First-principles data

We ran r2SCAN meta-GGA on barium cadmium niobate (No. 164) and found that its lowest antisite pair formation energy is 1.54 eV. When the (10-10) face of 211 MAX phase vanadium aluminum carbide is calculated with r2SCAN meta-GGA, the r²SCAN adsorption energy E_ads of molecularly adsorbed NH₃ is -1.02 eV. We ran GW (G₀W₀@r2SCAN) on magnesium hexafluorosilicate (No. 148) and found that its calculated bandgap energy is 13.92 eV. We ran r2SCAN meta-GGA on bcc tantalum (no spin) and found that its mass per unit volume is 16.65 g/cm3, its atomisation energy per atom is 7.95 eV atom⁻¹ and its DOS at the Fermi level is 1.225 per eV per atom. In experiments on Ta (Im-3m), the density is 16.6 g/cm³ (bulk) and the cohesive energy is 8.02 eV per atom (sublimation energy). When cobalt pyroarsenate (No. 14) is calculated with r2SCAN+U, the mean atomic volume is 12.3 Å³/atom. In experiments on Co2As2O7 (P-1), the volume is 11.81 Å³/atom (295 K, diffraction). We ran HSE06 hybrid DFT on Mg₂Mn₃O₈ (No. 12) and found that its calculated bandgap energy is 3.78 eV. We ran HSE06 hybrid DFT on Mg₃CdSe₄ (No. 215) and found that its mean atomic volume is 26.9 Å³/atom. We ran HSE06+D3 on PbBrF (P4/nmm) and found that its calculated smallest valence-to-conduction band separation at the same k-point is 3.54 eV, its calculated SOC-corrected band gap is 3.21 eV, its mass per unit volume is 7.86 g/cm3 and its energy relative to the most stable decomposition products is -39 meV atom⁻¹. When wurtzite-derived Zn₃WN₄ is calculated with DFT-LDA, the calculated bandgap energy is 2.69 eV. Measurements on it find a band gap of 4.0 eV (powder, diffuse reflectance). When HgZn₂Te₃ (No. 9) is calculated with HSE06 hybrid DFT, the calculated bandgap energy is 1.42 eV. When BeRu₁₅C₆₄O₆₄ (No. 12) is calculated with r2SCAN+rVV10, the enthalpy of formation is -0.67 eV atom⁻¹. When CrVO4-type indium vanadate is calculated with r2SCAN meta-GGA, the enthalpy of formation is -2.28 eV atom⁻¹. When Zr₄CuO₂ (No. 63) is calculated with r2SCAN meta-GGA, the mean atomic volume is 15.2 Å³/atom. We ran r2SCAN meta-GGA on La4SiO2 (R-3m) and found that its mean atomic volume is 24.2 Å³/atom. We ran r2SCAN meta-GGA on the (001) face of Y₈BiSc₇O₂₄ (No. 2) and found that its specific surface energy is 1.33 J/m2. We ran r2SCAN meta-GGA on the (111) face of scandium digermanide (No. 63) (remark: on (111), C next to Sc, H to Ge and Sc) and found that its r2SCAN activation energy for dissociation of adsorbed CH₄ is 1.49 eV, its CH₄ dissociation barrier starting from the gas-phase molecule at the r2SCAN level is 1.363 eV and its CH₄ dissociation TS energy (r2SCAN) is 1.36 eV.